Computed values

crystal, symmetry, case, functional, remark, result, lab value
orthorhombic PtCu3, No. 44, lattice fixed to that of Ru3Pt, DFT-PBEsol, -, "density of states N(E) averaged over approximately EF ± 0.2 eV 0.465 states/eV per atom; mean carrier speed at the Fermi energy 5.922 10⁵ m/s; direction-averaged Drude plasma frequency 6.003 eV; bulk resistivity × MFP, directional mean 9.102 10⁻¹⁶ Ω m²", -
CsY2CAs, P4mm, -, HSE06@PBE, -, theoretical VBM–CBM gap 1.12 eV, -
hexagonal PbTaS2, No. 194, -, DFT-PBE, doubtful: it includes the strain energy of another functional's geometry, formation energy from the elements -0.89 eV/atom, -
beta-manganese dioxide, -, -, DFT-PBEsol, not the ground state, highest spin magnetic moment among all atomic sites 2.633 μB; ΔE relative to Fd-3m -52.83 meV per atom, "ordered moment = 2.34 μB (rutile, for Mn, neutron scattering)"
tetragonal Cd2SeS, No. 115, +1.5% (001) biaxial strain, DFT-PBEsol, without LO-TO splitting, top zone-centre optical mode 250 cm-1, -
tetragonal Al2RhIr, No. 123, -, DFT-PBEsol, -, formation energy from the elements -1.01 eV/atom, -
beta-iron monoboride, No. 62, spin-unpolarized, DFT-PBEsol, -, density of states N(E) averaged over approximately EF ± 0.2 eV 1.297 states/eV per atom; energy difference E − E(FM start) 99.17 meV per Fe atom, -
tetragonal Re2AuNaO8, No. 82, 6 GPa, DFT-PBEsol, -, me* 0.74 m_0, -
Ba3ZrSn2O9, Cmmm, -, MACE-MPA-0+D3(BJ) (machine-learned potential), -, volume 14.6 Å³/atom, -
Ga2AlP3, I-4m2, -, GW (G0W0@PBE), -, theoretical VBM–CBM gap 2.20 eV, -
monoclinic In2GeSiO7, No. 8, +3.6% (001) biaxial strain, SevenNet-0 (machine-learned potential), -, strain energy 16.37 meV per atom; ⟨σ∥⟩ (tension positive) 5.557 GPa, -
InGa5N6, Cm, -, DFT-PBE, -, cell parameter a 12.10 Å; unit cell dimension b 3.273 Å; cell parameter along the c axis 7.812 Å; density ρ 6.093 g/cm^3; average nearest-neighbor distance 1.980 Å; lattice parameter β (conventional cell) 105.3 degrees, -